AuUO4 (space group P2_1/c, monoclinic) / r2SCAN meta-GGA / K_0: 89 GPa
LiBeAs (space group P4/nmm, tetragonal) / DFT (PBE) / average volume per atom: 14.5 Å³/atom; vs experiment: volume 14.57 Å³/atom (diffraction)
Eu2Cu2SiAs (space group Pc, monoclinic) / r2SCAN meta-GGA / shear modulus G: 41 GPa / modulus of elasticity: 103 GPa
CsAgSe (space group P6_3/mmc, hexagonal) / DFT (PBE) / average volume per atom: 33.6 Å³/atom
ScNi2Ga (space group P63/mmc) / DFT (PBE) / formation energy from the elements: -0.57 eV per atom
Sr2VO3Br (space group Pmmn, orthorhombic) / r2SCAN+U+rVV10 / formation energy from the elements: -2.82 eV per atom
BaCuFeS3 (space group Ama2, orthorhombic) / r2SCAN meta-GGA / calculated smallest direct gap: 0.72 eV
MgBe4TeSe4 (space group P2_1, monoclinic) / r2SCAN meta-GGA / ε_∞ (r2SCAN): 5.63
K2PtP2 (space group Cmcm, orthorhombic), gap: HSE06, wavelength: 589, thickness: 500 / r2SCAN+rVV10 / calculated Kane energy at the minimum direct band gap: 0.00 eV
RuIn3 (space group P4_2/mnm, tetragonal) / r2SCAN meta-GGA / magnetization M: 0.00 Bohr magnetons per atom
Na2Ti3Br8 (space group R3m, rhombohedral) / r2SCAN+rVV10 / magnetization M: 0.00 Bohr magnetons per atom
NaMn(CO3)2 (space group P-1, triclinic) / r2SCAN+U / calculated smallest direct gap: 1.57 eV